Computed values

formula; symmetry; functional; modulus of rigidity [GPa]; Young's modulus of elasticity [GPa]; experiment
hexagonal S3Ti2; P63/mmc; r²SCAN+rVV10; 31; 76; -
wolframite InNbO4; -; r²SCAN+rVV10; 69; 184; -
tetragonal C4Hf4NW; I4/m; r²SCAN+rVV10; 202; 490; -
hexagonal CsNb3Sn5; P6/mmm; r²SCAN+rVV10; 53; 131; -
orthorhombic Ce2O9Sr6; Cmcm; DFT (r2SCAN); 33; 90; -
triclinic F8NbNi; P-1; r²SCAN+rVV10; 20; 48; -
LaNi4B; P6/mmm; DFT (r2SCAN); 71; 186; -
LaAl3; P63/mmc; DFT (r2SCAN); 39; 100; -
NaLiLa4Co2O12; P-1; DFT (r2SCAN); 52; 133; -
rhombohedral BiLiSeTe; R3m; r²SCAN+rVV10; 18; 45; -
rhombohedral Be17Ta2; R-3m; DFT (r2SCAN); 168; 366; Young's modulus 310 GPa (266 K)
cubic GeRh2Zn; Fm-3m; DFT (r2SCAN); 67; 181; -
orthorhombic Co3Ir2Os; Amm2; DFT (r2SCAN); 134; 348; -
NiHf15O32; P1; DFT (r2SCAN); 101; 262; -
trigonal As6CsGe4NiTe18; P-3m1; r²SCAN+rVV10; 6; 16; -
orthorhombic GaI4In; Pnna; r²SCAN+rVV10; 7; 17; -
rhombohedral AsCu3MoSe3; R3m; DFT (r2SCAN); 26; 66; -
rhombohedral CoMn3Si4; R3; DFT (r2SCAN); 107; 269; -
tetragonal Bi2Hf2NaTa4; I4/mmm; DFT (r2SCAN); 25; 67; -
orthorhombic AlAsGe2O16Ti4; Cmmm; r²SCAN+rVV10; 134; 340; -
monoclinic CuO3V; C2/m; DFT (r2SCAN); 32; 87; -
Sb2Te3; Pmma; r²SCAN+D4; 17; 42; Sb2Te3 (R-3m): shear modulus 18 GPa (polycrystal, 300 K, resonant ultrasound), Young's modulus 45 GPa (polycrystal, 300 K, resonant ultrasound)
hexagonal Ir2Rh; P63/mmc; DFT (r2SCAN); 196; 495; -
full-Heusler Fe2GeTi; Fm-3m; DFT (r2SCAN); 149; 369; -